PBE+D3(BJ) run on ReWS₄ (Pm, #6), [100] axis strained uniaxially by +1.5% finished: volume = 17.3 A^3/atom
RPBE run on B2 AlRu (Pm-3m) finished: volume = 13.8 A^3/atom; vs experiment: volume 13.39 Å³/atom (diffraction)
SevenNet-l3i5 (machine-learned potential) run on ordered Cd₀.₅Zn₀.₅S (P4̄m2, #115) finished: volume = 23.0 A^3/atom
optB88-vdW run on BeZnSeTe (P3m1, #156), (0001)-plane biaxial strain: -0.75% finished: volume = 22.9 A^3/atom
GGA-PBE run on Sn2Ge2TeO (P4mm) finished: volume = 23.1 A^3/atom
PBE+D4 run on monoclinic InGaO3 (C2/m) finished: volume = 12.7 A^3/atom; vs experiment: InGaO3 (P63/mmc): volume 11.42 Å³/atom (diffraction)
EAM (force field) run on CoPtNi₄Cu₂ (P3m1, #156), P = 7.5 GPa finished: volume = 11.1 A^3/atom
DFT-LDA run on Cu (Fm3̄m, #225) finished: volume = 10.9 A^3/atom; vs experiment: volume 11.58 Å³/atom (diffraction)
GFN1-xTB (tight binding) run on Al4PAs2Sb (Pmm2), +0.8% uniaxial strain along [100] finished: volume = 22.3 A^3/atom
SevenNet-0+D3(BJ) (machine-learned potential) run on anatase TiO2 (I41/amd), at 6 GPa finished: volume = 11.1 A^3/atom; vs experiment: TiO2 (I41/amd) at ambient pressure: volume 11.36 Å³/atom (diffraction)
PET-OMat-S (machine-learned potential) run on ordered In₀.₇₅Al₀.₂₅N (R3m, #160) finished: volume = 14.7 A^3/atom
PET-OMat-S (machine-learned potential) run on Co2Ni2Cu (R3m), +0.75% biaxial strain in the (0001) plane finished: volume = 11.1 A^3/atom
GGA-PBEsol run on ordered Mg₀.₅Zn₀.₅O (R3m, #160), (0001)-plane biaxial strain: +2.4% finished: volume = 12.2 A^3/atom
PET-OMat-S (machine-learned potential) run on EuTiO3 (Pm-3m), at 9 GPa finished: volume = 11.6 A^3/atom; vs experiment: EuTiO3 (Pm-3m) at ambient pressure: volume 11.91 Å³/atom (diffraction)
PW91 run on cubic KTaO₃ finished: volume = 12.9 A^3/atom; vs experiment: volume 12.69 Å³/atom (298 K, diffraction)
GGA-PBE run on Sc₄InGaN₆ (C2/m, #12), (001)-plane biaxial strain: -3% finished: volume = 11.1 A^3/atom
rev-vdW-DF2 run on WMo3SeTe7 (P3m1), +1.5% uniaxial strain along [11-20] finished: volume = 24.9 A^3/atom
GGA-PBEsol run on AgZn₂OH₃ (P4/mmm, #123) finished: volume = 11.0 A^3/atom
r²SCAN run on CsTlCl₃ (Fm3̄m, #225), [110] axis strained uniaxially by +1% finished: volume = 34.8 A^3/atom
r²SCAN run on AgCu₃Ni₂Sn₂ (Pmm2, #25) finished: volume = 14.3 A^3/atom
GGA-PBE run on ordered Sc₀.₈In₀.₂N (R3̄m, #166) finished: volume = 11.8 A^3/atom
MACE-MPA-0 (machine-learned potential) run on In₄GaAlAs₆ (Cm, #8) finished: volume = 27.6 A^3/atom
rigid-ion Morse (force field) run on Ba3Zr2SnO9 (Cmmm), at 10 GPa finished: volume = 13.8 A^3/atom
GFN1-xTB (tight binding) run on ordered Ga₀.₇₅Al₀.₂₅P (Cm, #8), (001)-plane biaxial strain: -1.5% finished: volume = 21.8 A^3/atom
GGA-PBE run on FeMn₂CSi (P4/mmm, #123) finished: volume = 10.4 A^3/atom
DFT-LDA run on Sn₂SiGe₃ (Imm2, #44), (001)-plane biaxial strain: -1% finished: volume = 24.6 A^3/atom
PET-OMAD-S (machine-learned potential) run on fluorite-type CoSi₂ (Fm3̄m, #225), P = 6 GPa finished: volume = 12.1 A^3/atom; vs experiment: CoSi2 (Fm-3m) at ambient pressure: volume 12.87 Å³/atom (diffraction)
PET-OMat-S (machine-learned potential) run on ordered Mg₀.₇₅Zn₀.₂₅O (Pmm2, #25), (010)-plane biaxial strain: -1.5% finished: volume = 11.3 A^3/atom
GGA-PBEsol run on α-NaOH (Cmcm) finished: volume = 10.4 A^3/atom; vs experiment: NaOH (P21/m): volume 10.98 Å³/atom (diffraction)
PET-OMat-S (machine-learned potential) run on RuCo₂NiSi₈ (C2/m, #12), (100)-plane biaxial strain: +2% finished: volume = 13.9 A^3/atom
PET-MAD-S 1.6 (machine-learned potential) run on HfZr2TiN4 (C2/m) finished: volume = 11.4 A^3/atom
PBE+D3(BJ) run on CdCl₂ (R3̄m, #166) finished: volume = 25.0 A^3/atom; vs experiment: volume 24.94 Å³/atom (diffraction)